MoAlB MAB phase; r2SCAN+rVV10; calculated band gap: 0.00 eV; vs experimental value: band gap = 0 eV (metallic, no gap)
triclinic Ga₂SnSiS₆ (space group P1); r2SCAN+rVV10; calculated band gap: 2.74 eV
monoclinic Sr₂Pb₂BrCl₇ (space group Pm); HSE06; calculated band gap: 4.60 eV
tetragonal ZnCN₂ (space group I-42d); DD-r2SCANH with spin-orbit coupling; calculated band gap: 6.10 eV; vs experimental value: band gap = 4.32 eV (indirect gap)
monoclinic LiAlAs₂O₇ (space group C2); r2SCAN+rVV10; calculated band gap: 4.33 eV
hexagonal ordered W₀.₅Mo₀.₅Se₂ (space group P-6m2); r2SCAN+D4; calculated band gap: 1.33 eV; vs experimental value: W0.5Mo0.5Se2 (monolayer, P63/mmc): optical gap = 1.65 eV (monolayer, 12 K, photoluminescence)
trigonal Pb₂(BO₃)Br (space group P321); HSE06; calculated band gap: 4.26 eV; vs experimental value: band gap = 3.33 eV (UV absorption edge)
trigonal Ga₃AsSe₂ (space group P3m1); DD-RSH-CAM with spin-orbit coupling; calculated band gap: 1.34 eV
monoclinic TaTe₃ (space group P2₁/m); r2SCAN+rVV10; calculated band gap: 0.00 eV
cubic HCl (space group P2₁3); r2SCAN+D4; calculated band gap: 6.35 eV
tetragonal BaPbF₄ (space group P4/mmm); HSE06; calculated band gap: 5.31 eV
AuCrTeSe (space group R3m); HSE06; calculated band gap: 0.68 eV
tetragonal LiGaSe₂ (space group I4/mcm); HSE06+D3; calculated band gap: 2.41 eV; vs experimental value: LiGaSe2 (Pna21): band gap = 3.13 eV (295 K, optical transmittance)
LiZnGaO3 (space group Cmc21); HSE06; calculated band gap: 3.87 eV
Pb2SeI2 (space group R-3m); HSE06; calculated band gap: 1.86 eV
hexagonal Cs₃AuO (space group P6₃/mmc); DD-r2SCANH with spin-orbit coupling; calculated band gap: 3.05 eV
LiGe2SbTe4 (space group Cmmm); r2SCAN+rVV10; calculated band gap: 0.20 eV
rhombohedral Mg₉Se₈Br₂ (space group R-3m); DD-RSH-CAM with spin-orbit coupling; calculated band gap: 3.24 eV
trirutile LiTaWO₆; r2SCAN; calculated band gap: 3.33 eV
tetragonal Hg₂SnSe₄ (space group I-4); r2SCAN+rVV10; calculated band gap: 0.56 eV
ilmenite AgSbO3 (space group R-3); HSE06; calculated band gap: 1.95 eV; vs experimental value: band gap = 2.5 eV (ilmenite, ceramic, 300 K, spectroscopic ellipsometry)
cubic Ta₃Co₃Sb₄ (space group I-43d); r2SCAN; calculated band gap: 0.64 eV
Th(CN2)2 (space group I4/mmm); HSE06; calculated band gap: 3.75 eV
monoclinic Li₂CO₃; HSE06; calculated band gap: 7.20 eV; vs experimental value: optical gap = 7.5 eV (roughly, between 7.1 and 7.6 eV by the onset's assumed shape, at 295 K, by reflection electron energy loss spectroscopy)